{"compound": "stishovite (silica)", "lab value": "volume = 7.76 Å³/atom (diffraction)", "method": "DFT (r2SCAN)", "volume [Å³ per atom]": 7.8}
{"compound": "Pt2CuAl", "space_group": "P4/mmm", "method": "DFT-PBEsol", "volume [Å³ per atom]": 13.6}
{"compound": "ZnBeS2", "space_group": "R3m", "method": "PET-MAD-S 1.6 (machine-learned potential)", "volume [Å³ per atom]": 17.0}
{"compound": "ordered Na0.75Li0.25I", "space_group": "Pm-3m", "method": "PBE+D3", "volume [Å³ per atom]": 31.4}
{"compound": "RhLaSi3", "space_group": "I4mm", "method": "DFT (r2SCAN)", "volume [Å³ per atom]": 18.0}
{"compound": "WGeSi", "space_group": "I4mm", "method": "MACE-MPA-0 (machine-learned potential)", "volume [Å³ per atom]": 14.4}
{"compound": "α-tin", "space_group": "Fd-3m", "system": "+4.5% (001) biaxial strain", "lab value": "unstrained Sn (Fd-3m): volume = 34.19 Å³/atom (diffraction)", "method": "DFT (r2SCAN)", "volume [Å³ per atom]": 37.0}
{"compound": "InAlN2", "space_group": "P3m1", "method": "PET-OMAD-S (machine-learned potential)", "volume [Å³ per atom]": 12.9}
{"compound": "chalcopyrite-type LiPN2", "system": "uniaxial strain ε = -1% along [100]", "lab value": "unstrained LiPN2 (I-42d): volume = 9.31 Å³/atom (diffraction)", "method": "DFT-PBEsol", "volume [Å³ per atom]": 9.2}
{"compound": "antifluorite sodium telluride", "lab value": "volume = 32.60 Å³/atom (diffraction)", "method": "DFT-PBE", "volume [Å³ per atom]": 32.7}
{"compound": "aluminum", "system": "uniaxial strain ε = +0.5% along [110]", "lab value": "unstrained Al (Fm-3m): volume = 16.60 Å³/atom (diffraction)", "method": "revPBE", "volume [Å³ per atom]": 16.4}
{"compound": "ordered Ge0.5Si0.5C", "space_group": "P-4m2", "method": "DFT (r2SCAN)", "volume [Å³ per atom]": 11.1}